Calculated properties

With r²SCAN+rVV10, with faces that a learned potential relaxed and DFT didn't, we obtain for KYHfTiO6 (P21/c) a 5 nm particle formation energy from slabs optimized with a machine learning potential rather than DFT of -3.406 eV/atom.

With r²SCAN+D4, we obtain for Y3Bi2I2 (R-3m) a volume per atom of 34.6 Å^3/atom.

With r2SCAN meta-GGA, we obtain for Bi25BO40 (P23) a total magnetic moment per atom of 0.00 Bohr magnetons per atom.

Calculations on the (100) surface of Sc2Ga4O9 (C2/m) with r2SCAN meta-GGA yield an IP of 7.24 eV.

With r2SCAN meta-GGA, we obtain for CaLa3Hf2Ru2O12 (P1) a volumetric mass density of 7.74 g/cc, a formation energy ΔE_cp relative to the most competing phases of 107 meV per atom and a cohesion energy of 6.71 eV/atom.

Calculations on Mg30HgZnSe31 (Pm) with HSE06 hybrid DFT yield a theoretical band gap of 2.39 eV.

Calculations on V5S9 (P-1) with r2SCAN meta-GGA yield a volumetric mass density of 3.60 g/cc, a formation energy ΔE_cp relative to the most competing phases of 17 meV per atom, a cohesion energy of 4.67 eV/atom and a DOS at E_F of 0.23 per eV per atom.

With r2SCAN meta-GGA, we obtain for C15 GdAl2 a total magnetic moment per atom of 2.52 Bohr magnetons per atom. In experiments on it, the saturation moment per atom is 2.37 μB.

With r²SCAN0, we obtain for α-magnesium sulfate a total magnetic moment per atom of 0.00 Bohr magnetons per atom.

Calculations on Sc4GeTe4 (C2/m) with r²SCAN+rVV10 yield a volume per atom of 26.5 Å^3/atom.

Calculations on Ba12Zn11PdZr2S28 (Cm) with HSEsol yield a volume per atom of 24.1 Å^3/atom.

Calculations on YZn12 (I4/mmm) with r2SCAN meta-GGA yield a total magnetic moment per atom of 0.00 Bohr magnetons per atom.

With r2SCAN meta-GGA, we obtain for Ti2TaN3 (Immm) a volumetric mass density of 8.91 g/cc, a formation energy ΔE_cp relative to the most competing phases of 89 meV per atom, a cohesion energy of 6.94 eV/atom and a DOS at E_F of 0.43 per eV per atom.

With G₀W₀@r²SCAN, we obtain for Cs4SrHgF8 (P4/mbm) (start: r²SCAN) a min. E_g^dir (G0W0, r2SCAN start) of 5.40 eV and a minimum direct gap minus fundamental gap from G0W0 on top of r2SCAN of 0.00 eV.

With HSE06 hybrid DFT, we obtain for 1T-tin diselenide a theoretical band gap of 1.30 eV. When it is measured, the band gap is 0.97 eV (trigonal).

Calculations on the (001) surface of TeSe2O6 (P21/c) with r2SCAN meta-GGA (remark: the crystal distorts in a learned potential) yield an electron affinity at the semilocal level of 3.85 eV and a semilocal ionisation potential IP = E_vac − E_V of 6.11 eV.

With r²SCAN+rVV10, we obtain for CaY2ZrS6 (C2/m) a static dielectric constant for point-charge screening of 14.6.

Calculations on W2MoSe6 (P63/mcm) with HSE06 hybrid DFT yield a theoretical band gap of 1.58 eV.

With DFT (PBEsol), we obtain for NiCu35Ge4 (Pmm2) a volume per atom of 11.7 Å^3/atom.

Calculations on Nb2Cu2GeSi (P4mm) with r2SCAN meta-GGA yield a total magnetic moment per atom of 0.00 Bohr magnetons per atom.

Calculations on the (0 1 0) surface plane of (C3AsN3F8)3(C3AsN3IF7) (P1) with r²SCAN+rVV10 yield a specific surface energy of 0.12 J/m2.

With DFT (PBEsol), we obtain for CaPt2Sn3 (Pn-3m) a volumetric mass density of 9.61 g/cc, a formation energy ΔE_cp relative to the most competing phases of 43 meV per atom and a DOS at E_F of 0.31 per eV per atom.

Calculations on MgBe2Te3 (Cmc21) with G₀W₀@r²SCAN (with r²SCAN's spin-orbit coupling added) yield a theoretical G0W0+SOC direct band gap of 3.70 eV and a lowest direct bandgap relative to the fundamental bandgap (one-shot GW with spin-orbit interaction) of 0.19 eV.

Calculations on AgMg2GaSe4 (I-42m) with r²SCAN+rVV10 yield a B_0 of 55 GPa.

With r2SCAN meta-GGA, we obtain for the (001) surface of Hf4Ta5Si6N18 (C2/m) a work function of 5.29 eV.

With r2SCAN meta-GGA, we obtain for the (3 0 1) NaAgBeSiS4 surface (I-4) a specific surface energy of 0.49 J/m2.

Calculations on radium telluride (RaTe) (P63/mmc) with r²SCAN+rVV10 yield a B_0 of 29 GPa.

With r2SCAN meta-GGA, we obtain for KHg2 (P6/mmm) a total magnetic moment per atom of 0.00 Bohr magnetons per atom.

With r2SCAN meta-GGA, we obtain for Ni2PtCu2Al5 (R-3m) a volume per atom of 12.7 Å^3/atom.

Calculations on BaV8O21 (P-1) with r2SCAN meta-GGA yield a ΔE_f of -2.58 eV/atom.

With r²SCAN+rVV10, we obtain for KSc3S5 (P21/m) a volume per atom of 22.6 Å^3/atom.

With r2SCAN meta-GGA, we obtain for M'-type gadolinium tantalate a total magnetic moment per atom of 0.00 Bohr magnetons per atom. As measured, GdTaO4 (C2/c) has a saturation moment per atom of 1.147 μB (powder, saturating magnetisation at 2 K and 9 T).